* CrAu$_5$ (C2/m), +2% uniaxial strain along [001]: DFT-PBEsol lattice constant a 4.977 Å, lattice constant b 8.482 Å, lattice constant c 5.061 Å, density 17.20 g/cm³, mean distance to the nearest neighbour 2.809 Å, shortest distance from Au to its first shell of neighbours 2.776 Å
* Ni2CuAgIn2 (Amm2): MACE-MPA-0 (machine-learned potential) bulk modulus 84 GPa
* BaZnPb$_6$ (P4/mmm), on the lattice of BaZnIn6: DFT-r2SCAN (remark: doubtful) density of states within about 0.2 eV of the Fermi level 0.388 states/eV per atom
* MnPt$_3$Pd (Imm2): DFT-PBEsol (remark: not the ground state) density 17.00 g/cm³, mean distance to the nearest neighbour 2.702 Å, lattice constant a 2.767 Å, lattice constant b 3.804 Å, lattice constant c 13.86 Å, mean distance from the Pt site to its 12 nearest neighbours 2.745 Å
* TaW$_2$Re$_4$ (I4mm): SCAN+rVV10 density of states within about 0.2 eV of the Fermi level 0.696 states/eV per atom
* Fe$_9$Mo$_3$Co$_2$ (Amm2), at 10 GPa: PET-OMat-S (machine-learned potential) volume 11.5 Å³/atom
* Ba$_2$SrO$_3$ (C2/m), C2 order: DFT-HSE06 energy relative to the Immm order -0.324 meV/atom
* NdBiO$_2$Te (P2$_1$/m): DFT-PBEsol density 7.869 g/cm³, mean distance to the nearest neighbour 2.484 Å, lattice constant a 7.029 Å, lattice constant b 4.086 Å, lattice constant c 7.872 Å, β of the conventional cell 106.8 °
* HfZrTi2Cr2Ru2 (P-4m2): DFT-r2SCAN (remark: doubtful) bulk modulus 152 GPa
* Mn2Cu2N (P4/mmm): DFT (LDA) density of states within about 0.2 eV of the Fermi level 0.734 states/eV per atom, spin polarisation near the Fermi level -12.30 %, largest spin moment on one atom 3.516 μB
* Pb3MgSnSe5 (R-3m), R-3m order with 0% unlike pairs: DFT-PBEsol energy of formation -0.64 eV/atom
* SiP$_2$O$_6$F$_2$ (P-3), -0.75% biaxial strain in the (0001) plane: r²SCAN+D3(BJ) energy relative to the unstrained cell 0.769 meV/atom, mean in-plane stress, positive in tension -1.102 GPa
* Co$_5$Ir (P4/mmm): PBEsol+DMFT largest lasting moment of a d shell in the paramagnet 0.845 μB, largest instantaneous moment of a d shell 1.635 μB, mass enhancement of the quasiparticles 2.145
* RbAlBiH (R3m): DFT-PBEsol shear modulus (Hill average) 14.68 GPa, Young's modulus (Hill average) 36.62 GPa, elastic constant C11 54.37 GPa, elastic constant C12 21.21 GPa, elastic constant C13 8.77 GPa
* Ni$_4$ZnGaN$_2$ (P-6m2): DFT-PBEsol density of states within about 0.2 eV of the Fermi level 0.759 states/eV per atom, shear modulus (Hill average) 60.87 GPa, Young's modulus (Hill average) 163.2 GPa, elastic constant C11 225.8 GPa, elastic constant C12 111.1 GPa, elastic constant C13 156.1 GPa
* Cd$_5$Hg$_2$S$_6$Se (R3m): Stillinger-Weber (force field) elastic constant C44 31.45 GPa, Poisson's ratio (Hill average) 0.262, longitudinal speed of sound in a polycrystal 4.304 km/s, transverse speed of sound in a polycrystal 2.446 km/s, elastic Debye temperature 275.6 K
* Sr$_2$NiAuAl$_4$ (Amm2): DFT-r2SCAN lattice constant a 7.316 Å, lattice constant b 4.167 Å, lattice constant c 11.59 Å, density 5.066 g/cm³, mean distance to the nearest neighbour 2.644 Å, shortest distance from Al to its first shell of neighbours 2.434 Å
* Cu3PSe4 (Pmn21): DFT-PBEsol shear modulus (Hill average) 30.34 GPa, Young's modulus (Hill average) 80.25 GPa, Poisson's ratio (Hill average) 0.322, longitudinal speed of sound in a polycrystal 4.549 km/s, transverse speed of sound in a polycrystal 2.329 km/s, elastic Debye temperature 286.4 K
* Sc$_4$AuHgC$_2$ (P-6m2): DFT-r2SCAN energy of formation -0.69 eV/atom
* C$_5$H$_4$Br$_2$OS$_2$ (C2/c), at 2 GPa: HSE06+D3(BJ) volume 13.2 Å³/atom; vs experiment: C5H4Br2OS2 (C2/c) at ambient pressure: volume 15.00 Å³/atom (100 K, diffraction)
* BaSrInSbO6 (F-43m), on the lattice of BaSrNiSbO6: DFT (LDA) computed smallest direct gap 2.436 eV
* NiCo$_2$CuAl$_4$ (R-3m): DFT-PBEsol energy of formation -0.51 eV/atom
* Nb2Pt3 (Immm): PET-MAD-S 1.6 (machine-learned potential) energy of formation -0.70 eV/atom
* Ca$_2$AgCuS$_2$F$_2$ (P-4m2), on the lattice of Sr2AgCuS2F2: DFT-PBEsol mean electron mass 0.28 m_e
* YAB (YAl$_3$B$_4$O$_{12}$), at 4 GPa: HLE17 computed band gap 6.27 eV; vs experiment: YAl3B4O12 (R32) at ambient pressure: optical gap 7.29 eV (vacuum-ultraviolet transmission cutoff)
* Ba$_5$Ga$_5$Sn (P-6m2), +2.4% biaxial strain in the (0001) plane: DFT-r2SCAN density of states within about 0.4 eV of the Fermi level 0.366 states/eV per atom, energy relative to the unstrained cell 5.050 meV/atom, mean in-plane stress, positive in tension 0.419 GPa
* LuBiH$_2$O$_2$S$_2$ (Pm), on the lattice of YLuH2O2S2: BLYP (remark: doubtful) hole mass (harmonic mean over directions) 0.288 m_e
* epsilon-bismuth trioxide (Pccn): r²SCAN+D3(BJ) mean electron mass 0.61 m_e
* Cu$_3$Se$_2$ (R32), at 12 GPa: r²SCAN+SOC volume 15.0 Å³/atom; vs experiment: Cu3Se2 (P-421m) at ambient pressure: volume 17.56 Å³/atom (diffraction)
* ordered NaRbTe$_{0.5}$Se$_{0.5}$ (Imma): MACE-MPA-0 (machine-learned potential) volume 38.6 Å³/atom
* PtFe$_6$Ni$_7$ (P4/mmm), at 1.5 GPa: EAM (force field) volume 11.3 Å³/atom
* ordered Rb$_{1.5}$K$_{0.5}$CuAs (Pm): AM05 (remark: doubtful: it includes the strain energy of another functional's geometry) energy of formation -0.25 eV/atom